First-principles data

compound & space group & case & functional & remark & B$_0$ [GPa] & measured \\
\hline
MnZnO$_2$ & P3m1 & - & rigid-ion Morse (force field) & not the ground state & 112 & - \\
NaCu4Bi2 & R-3m & - & MACE-MPA-0 (machine-learned potential) & doubtful: it relaxed to a cell whose proportions differ from the given one's by over 8% & 35 & - \\
cadmium selenide & P3$_2$21 & - & PBE+D3(BJ) & - & 22 & CdSe (wurtzite, P63mc): bulk modulus 53.7 GPa \\
ZnPtP2 & R3m & - & PET-OMat-S (machine-learned potential) & - & 88 & - \\
ordered Sn$_{0.5}$Ge$_{0.5}$ & P6$_3$mc & - & SevenNet-0 (machine-learned potential) & - & 41 & - \\
LiAu2 & P-3m1 & - & PET-OMat-S (machine-learned potential) & - & 89 & - \\
LiBe2SiGe & P4/nmm & - & PET-OMAD-S (machine-learned potential) & - & 74 & - \\
AlGaN2 & R-3m & - & DFT (PBE) & - & 231 & - \\
VFe$_2$Si & Fm$\bar{3}$m & - & DFT (PBEsol) & - & 270 & - \\
Ga$_2$InN$_3$ & P$\bar{3}$m1 & - & PET-MAD-S 1.6 (machine-learned potential) & - & 224 & - \\
Li8GeO6 & R-3 & - & DFT (PBEsol) & - & 107 & - \\
TaWTiN$_3$ & P$\bar{6}$2c & - & MACE-MPA-0 (machine-learned potential) & - & 313 & - \\
ZrOS & P213 & - & PET-OMAD-S (machine-learned potential) & - & 136 & - \\
pyrophanite (MnTiO3) & R-3 & - & DFT (PBE) & - & 159 & bulk modulus 170 GPa \\
gallium phosphate & I$\bar{4}$ & - & DFT (PBEsol) & - & 25 & - \\
Zr$_6$CN$_5$ & P2/m & - & PET-OMat-S (machine-learned potential) & - & 233 & - \\
HfZrN2 & P4/mmm & - & DFT (PBEsol) & - & 281 & - \\
Cd5Se4Te & I-4m2 & - & PET-OMAD-S (machine-learned potential) & - & 49 & - \\
Li$_2$VNbO$_6$ & P4/m & - & SevenNet-l3i5 (machine-learned potential) & - & 142 & - \\
Ca3AsBr3 & Pm-3m & on the lattice of Ca3AsCl3 & PET-MAD-S 1.6 (machine-learned potential) & - & 52 & - \\
LaRu$_3$As$_2$ & P6/mmm & - & MACE-MPA-0 (machine-learned potential) & - & 155 & - \\
In$_3$Sb & Fm$\bar{3}$m & - & DFT (PBEsol) & - & 48 & - \\
BiInGa$_2$O$_6$ & R$\bar{3}$ & 100% unlike-species pairs, R$\bar{3}$ ordering & SevenNet-l3i5 (machine-learned potential) & - & 148 & - \\
ordered CuMnAs$_{0.5}$Sb$_{0.5}$ & P4mm & - & MACE-MPA-0 (machine-learned potential) & not the ground state & 55 & - \\